[an estimate of Ce³⁺'s light (PBEsol ΔSCF and a learned potential's force constants, scaled to measurement)] Ca3O5Si in P4/ncc: predicted energy of the 5d–4f luminescence of Ce³⁺ = 2.83 eV
[an estimate of Ce³⁺'s light (PBEsol ΔSCF and a learned potential's force constants, scaled to measurement)] AlLaO5Sr2 in Ima2: predicted energy of the 5d–4f luminescence of Ce³⁺ = 2.50 eV
[an estimate of Ce³⁺'s light (r2SCAN+U ΔSCF and a learned potential's force constants, scaled to measurement)] KGdO2 in R-3m: predicted energy of the 5d–4f luminescence of Ce³⁺ = 1.99 eV
[an estimate of Ce³⁺'s light (PBEsol ΔSCF and a learned potential's force constants, scaled to measurement)] B3Ba2CaN6NaSr in C2/m, site: Sr: predicted energy of the 5d–4f luminescence of Ce³⁺ = 2.38 eV
[an estimate of Ce³⁺'s light (r2SCAN+U ΔSCF and a learned potential's force constants, scaled to measurement)] SrLu2O4 in Pnma: predicted energy of the 5d–4f luminescence of Ce³⁺ = 2.30 eV
[an estimate of Ce³⁺'s light (r2SCAN+U ΔSCF and a learned potential's force constants, scaled to measurement)] calcium ferrite-type Al2CaO4: predicted energy of the 5d–4f luminescence of Ce³⁺ = 2.29 eV
[an estimate of Ce³⁺'s light (r2SCAN+U ΔSCF and a learned potential's force constants, scaled to measurement)] BaCs2H6Mg in Fm-3m: predicted energy of the 5d–4f luminescence of Ce³⁺ = 2.19 eV
[an estimate of Ce³⁺'s light (PBEsol ΔSCF and a learned potential's force constants, scaled to measurement)] Al3BaLiN4 in P-1: predicted energy of the 5d–4f luminescence of Ce³⁺ = 2.36 eV
[an estimate of Ce³⁺'s light (PBEsol ΔSCF and a learned potential's force constants, scaled to measurement)] ordered Cs1.5Rb1.5Sr2NbO6 in C2/m: predicted energy of the 5d–4f luminescence of Ce³⁺ = 1.85 eV